Computed values

According to PBEsol, La2MnHfO6 in P4/mmm, No. 123 has a DOS near E_F (about ±0.2 eV) of 0.384 states/eV per atom, an electron spin polarization in an energy window around E_F of -49.65 % and a largest on-site spin moment of 2.300 μB.
According to RPBE, AuInSe2 in I4/mcm, No. 140 (remark: doubtful) has a DOS near E_F (about ±0.2 eV) of 0.171 states/eV per atom.
At the r2SCAN+rVV10 level, GeBi2S2Te2 in R-3m, No. 166 shows a DOS near E_F (about ±0.2 eV) of 0.041 states/eV per atom.
According to PBE, Ru3Si in Fm-3m, No. 225 has a DOS near E_F (about ±0.2 eV) of 1.303 states/eV per atom, an average Fermi velocity of 2.396 10⁵ m/s, an electron spin polarization in an energy window around E_F of 9.61 % and a largest on-site spin moment of 1.014 μB.
According to AM05, Ta5As4 in I4/m has a DOS near E_F (about ±0.2 eV) of 0.342 states/eV per atom.
At the r2SCAN level, Ni3Au in R-3m, No. 166 shows a DOS near E_F (about ±0.2 eV) of 0.938 states/eV per atom, an average Fermi velocity of 3.460 10⁵ m/s, an electron spin polarization in an energy window around E_F of -69.73 % and a largest on-site spin moment of 0.840 μB.
At the PBEsol level, hexagonal tungsten monocarbide (ε_biax = -1.5% in the (0001) plane) shows a DOS near E_F (about ±0.2 eV) of 0.136 states/eV per atom, an E_strain of 13.38 meV per atom and an average in-plane normal stress (+ tensile, − compressive) of -14.53 GPa.
At the LAK level, Ga2Al2N3P in P3m1, No. 156 shows a DOS near E_F (about ±0.2 eV) of 0.036 states/eV per atom.
According to r2SCAN+rVV10, VSn2S6 in P-3m1 (+3% uniaxial strain along [0001]) has a DOS near E_F (about ±0.2 eV) of 0.263 states/eV per atom, an electron spin polarization in an energy window around E_F of 95.53 % and a largest on-site spin moment of 1.330 μB.
According to PBEsol, LaZnSn in Ima2 (-0.8% uniaxial strain along [010]) has a DOS near E_F (about ±0.2 eV) of 0.608 states/eV per atom.
According to PBE, CuIn in P4/mmm, No. 123 (cell parameters taken from AgIn) has a DOS near E_F (about ±0.2 eV) of 0.404 states/eV per atom and an average Fermi velocity of 11.08 10⁵ m/s.
According to rSCAN, CoAl4 in C2/m, No. 12 (10 GPa) has a DOS near E_F (about ±0.2 eV) of 0.350 states/eV per atom.
According to PBEsol, Li2Ni3Ga in R-3m, No. 166 (ε_biax = +1% in the (10-10) plane) has a DOS near E_F (about ±0.2 eV) of 0.602 states/eV per atom, an E_strain of 1.540 meV per atom and an average in-plane normal stress (+ tensile, − compressive) of 2.013 GPa.
According to rev-vdW-DF2, ScBN2 in Cmm2, No. 35 has a DOS near E_F (about ±0.2 eV) of 0.240 states/eV per atom and an average Fermi velocity of 3.221 10⁵ m/s.
According to WC, TiMoSi2 in P21/m has a DOS near E_F (about ±0.2 eV) of 0.550 states/eV per atom.
According to PBE, Si2P2O in I4/mmm, No. 139 has a DOS near E_F (about ±0.2 eV) of 0.217 states/eV per atom.
At the LDA level, 1T-titanium(IV) selenide (ε_biax = -3.6% in the (0001) plane) shows a DOS near E_F (about ±0.2 eV) of 0.351 states/eV per atom, an average Fermi velocity of 5.189 10⁵ m/s, an E_strain of 26.56 meV per atom and an average in-plane normal stress (+ tensile, − compressive) of -5.947 GPa.
At the PBE level, monostrontium ruthenate in I4/mcm, No. 140 (ε_biax = -1.6% in the (001) plane) shows a DOS near E_F (about ±0.2 eV) of 0.448 states/eV per atom, an electron spin polarization in an energy window around E_F of -27.36 %, a largest on-site spin moment of 1.283 μB, an E_strain of 6.434 meV per atom and an average in-plane normal stress (+ tensile, − compressive) of -4.756 GPa. As measured, unstrained SrRuO3 (Pnma) has an ordered moment of 1.4 μB (for Ru, neutron powder diffraction).
At the MS2 level, ZrTiPt2Si4 in Pm, No. 6 (ε_biax = -1.5% in the (010) plane) shows a DOS near E_F (about ±0.2 eV) of 0.352 states/eV per atom.
At the LDA level, strontium in Im-3m, No. 229 shows a DOS near E_F (about ±0.2 eV) of 0.995 states/eV per atom and an orientation-averaged ρλ product of 28.11 10⁻¹⁶ Ω m².
According to LDA, HfZrSiGe in Pm, No. 6 (ε_biax = -1% in the (001) plane) has a DOS near E_F (about ±0.2 eV) of 0.310 states/eV per atom.
At the vdW-DF-cx level, La2TiFeO6 in Fm-3m shows a DOS near E_F (about ±0.2 eV) of 0.274 states/eV per atom, an electron spin polarization in an energy window around E_F of -99.45 % and a largest on-site spin moment of 3.527 μB.
According to PBE, MnFeNi6 in P4/mmm, No. 123 has a DOS near E_F (about ±0.2 eV) of 0.735 states/eV per atom, an electron spin polarization in an energy window around E_F of -28.47 % and a largest on-site spin moment of 3.093 μB.
At the LDA level, Sr2TiZrS6 in P4/mmm shows a DOS near E_F (about ±0.2 eV) of 0.176 states/eV per atom.
According to PBEsol, rutile ruthenium oxide (ε_biax = -2.4% in the (001) plane) has a DOS near E_F (about ±0.2 eV) of 0.516 states/eV per atom and an average in-plane normal stress (+ tensile, − compressive) of -11.29 GPa.
According to WC, a 2D slab of MoZrTaS6 (cell parameters taken from MoZrTaSe6) has a DOS near E_F (about ±0.2 eV) of 0.537 states/eV per atom and a largest on-site spin moment of 1.468 μB.
According to r2SCAN, PtNi3GeSi3 in Pm has a DOS near E_F (about ±0.2 eV) of 0.264 states/eV per atom.
At the PBE level, Ta in Fm-3m shows a DOS near E_F (about ±0.2 eV) of 1.204 states/eV per atom and an average Fermi velocity of 5.643 10⁵ m/s.
According to PBE, L12 Pt3Mn has a DOS near E_F (about ±0.2 eV) of 0.811 states/eV per atom, an average Fermi velocity of 3.894 10⁵ m/s, an electron spin polarization in an energy window around E_F of 21.62 %, a Voigt–Reuss–Hill shear modulus of 92.00 GPa, an E_Hill of 241.8 GPa and a C11 of 304.8 GPa.
According to LAK, lithium nickel dioxide in P4/mmm, No. 123 (cell parameters taken from LiTiO2) has a DOS near E_F (about ±0.2 eV) of 0.414 states/eV per atom, an average Fermi velocity of 3.538 10⁵ m/s and an electron spin polarization in an energy window around E_F of -16.63 %.
According to PBE, GaAl2NAs2 in P3m1, No. 156 has a DOS near E_F (about ±0.2 eV) of 0.076 states/eV per atom.
At the PBE level, Bi2RuFeO6 in R3 shows a DOS near E_F (about ±0.2 eV) of 0.664 states/eV per atom, an electron spin polarization in an energy window around E_F of -1.02 % and a largest on-site spin moment of 3.681 μB.